At the mBJ level, As substituting for O in SrCaO2 (R-3m) (1 in 14) shows a theoretical maximum bandgap in the neighbourhood of the Fermi energy of 1.751 eV and a theoretical energy of the lowest unoccupied state relative to the highest occupied state of 1.543 eV.
At the GLLB-SC level, ZnCdMgTe₃ (P3m1, no. 156) shows a theoretical direct gap Eg,dir of 1.614 eV.
According to rVV10, a Ga-on-Pb substitution (Ga_{Pb}) in β-lead(II) oxide (1 in 16) (remark: doubtful: the result may have an error that comes from the set-up or the analysis) has a highest spin magnetic moment among all atomic sites of 0.088 μB.
At the r2SCAN meta-GGA level, Al substituting for Sn (site 2 of 6) in Sn6C5Ge (P3m1) (1 in 18) shows a substitution energy E_sub of -2.1 eV.
At the DFT (PBEsol) level, an atomically thin sheet of Sn₃HfSe₈ (P-3m1, no. 164) (3 layers) shows a theoretical direct gap Eg,dir of 0.305 eV.
According to SCAN, the rock-salt lithium bromide(001) surface (Fm-3m, no. 225) (16.2 Å film) (remark: doubtful: it includes the strain energy of another functional's geometry) has a surface energy γ of 0.2 J m⁻².
At the DFT (PBE) level, the InBP₂(11-20) surface (R3m, no. 160) (5.5 Å film) (remark: doubtful: the gap is so narrow that the bands may be crossed or inverted) shows a theoretical band-gap energy of 0.1 eV.
At the DFT (PBEsol) level, the neutral Al vacancy (V_{Al}) in Al₂BiLaO₆ (I-42m, no. 121) (40-atom cell) shows an average outward displacement of the defect's nearest neighbors of 0.096 Å and a maximum atomic displacement in the host lattice of 0.561 Å.
At the HSE06 hybrid DFT level, SnMg₂SiO₆ (R3, no. 146) (remark: doubtful: it includes the strain energy of another functional's geometry) shows a ΔH_mix relative to MgSiO₃ (R-3) and MgSnO₃ (R-3) of 37.19 meV per atom.
According to MACE-MPA-0 (machine-learned potential), Pb₃MgAg₄Pt₄ (Pmm2, no. 25) has a volume per atom of 20 Å³ per atom.
According to HSEsol, Bi2SnGeO7 (Imma) has a theoretical band-gap energy of 3.6 eV.
At the r2SCAN meta-GGA level, the barium antimonate(11-20) surface (P-31m, no. 162) (10.8 Å film) shows an electron affinity (EA) of 4.4 eV.
According to DFT (PBEsol), the Ge₂Si(001) surface (C2/c, no. 15) (9.7 Å film, hydrogen-capped) has a theoretical direct gap Eg,dir of 0.878 eV.
At the revPBE level, Zn4Se3S (P-43m) shows a volume per atom of 23 Å³ per atom.
According to DFT-LDA, the wurtzite boron nitride(10-10) surface (8.9 Å film) has an electron affinity (EA) of 3.0 eV. In the lab, BN (cubic, F-43m) shows an electron affinity of -0.3 eV.
At the DFT (PBEsol) level, the α-gallium oxide(0001) surface (R-3c, no. 167) (11.2 Å film) shows a surface energy γ of 1.1 J m⁻².
According to r2SCAN meta-GGA, the AlY₂Si₂(100) surface (Immm, no. 71) (6.1 Å film) (remark: doubtful: it includes the strain energy of another functional's geometry) has a surface energy γ of 1.5 J m⁻².
According to PBE+D3(BJ), a Li-on-Cd substitution (Li_{Cd}) in ordered Mg₀.₅Cd₀.₅Cl₂ (C2/m, no. 12) (1 in 6) has a lattice parameter along the a axis of 11.82 Å, a length of lattice vector b of 3.695 Å, a lattice parameter c of 6.493 Å, an avg. dopant–NN distance (6 neighbors) of 2.560 Å and a relative change in volume per atom of -2.053 %.
According to DFT-LDA, the neutral S vacancy (V_{S}) (site 2 of 3) in SnTiS₃Se (P3m1, no. 156) (24-atom cell) (remark: doubtful: the moment doesn't fit the electron count, so bands are partly filled on this k-mesh) has a M_tot per cell of 1 μB and a highest spin magnetic moment among all atomic sites of 0.349 μB.
At the rVV10 level, a neutral W-on-Mo antisite in WMoSe2Te2 (P-6m2) (24-atom cell, from the pure elements) shows a defect formation enthalpy ΔHf of 0.6 eV.
According to PET-OMAD-S (machine-learned potential), Li substituting for Pt (4-fold site) in Pt2HgSe3 (P-3m1) (1 in 12) has a substitution energy E_sub of 0.2 eV.
At the DFT-LDA level, an atomically thin sheet of gamma-indium monoselenide (1 layer) shows a directionally averaged hole effective mass (harmonic mean) of 3.947 m0.
At the DFT (PBE) level, zinc-blende aluminum arsenide (F-43m, no. 216) shows a lattice parameter along the a axis of 5.729 Å. Experiment gives it a = 5.66 Å (298 K).
According to DFT (PBE), yttrium tantalate (I-4m2, no. 119) has a lattice parameter along the a axis of 4.017 Å, a lattice parameter c of 11.15 Å, a mass density of 6.162 g/cc, an average nearest-neighbor distance ⟨dNN⟩ of 2.028 Å and a min. internuclear distance of 1.982 Å. In the lab, YTaO4 (phase not stated) shows a density of 7.5 g/cm³ (Nb-activated phosphor).
At the DFT (PBE) level, Ga₄YLi (P-6m2, no. 187) shows a lattice parameter along the a axis of 4.365 Å, a lattice parameter c of 6.901 Å, a mass density of 5.465 g/cc, an average nearest-neighbor distance ⟨dNN⟩ of 2.692 Å and a min. internuclear distance of 2.590 Å. Experimentally, it has a = 4.317, c = 6.872 Å (diffraction).
At the DFT (PBEsol) level, the (010) surface of HfTiSi2 (P21/m) (5.5 Å film) shows a surface energy γ of 2.1 J m⁻².
At the PBE+D3 level, a (111) slab of aluminum (about 12 Å thick, with Cu for the outermost Al) shows a workfunction of 4.6 eV.
According to PET-OMAD-S (machine-learned potential), the GeSiC(11-20) surface (P3m1, no. 156) (10.0 Å film) has a surface energy γ of 0.8 J m⁻².
At the r2SCAN meta-GGA level, Pd₂SrAs₂ (I4/mmm, no. 139) shows a density of states within about 0.4 eV of the Fermi energy of 0.427 states/eV per atom.
At the DFT (PBEsol) level, the neutral N vacancy (V_{N}) (site 2 of 6) in Al₃Ga₂InN₆ (Cm, no. 8) (36-atom cell) shows an average outward displacement of the defect's nearest neighbors of -0.020 Å and a maximum atomic displacement in the host lattice of 0.160 Å.
According to DFT (PBEsol), GeSi₂O₆ (C222, no. 21) has a volume per atom of 15 Å³ per atom.
At the DFT-LDA level, GeSb₂SeTe₃ (R3m, no. 160) shows a C33 of 61.41 GPa and a C44 of 41.09 GPa.